In experiments on unstrained RbBSe3 (P21/c), the volume is 26.77 Å³/atom (diffraction). Calculations on RbBSe3 [P2_1/c] (biaxially strained by +1.6% in the (100) plane) with GGA-PBEsol yield a cell volume per atom of 26.9 Å³ per atom.

Measurements on SrBr2 (P4/n) find a volume of 32.22 Å³/atom (diffraction). Calculations on strontium bromide [P4_2/mnm] with AM05 yield a cell volume per atom of 39.5 Å³ per atom.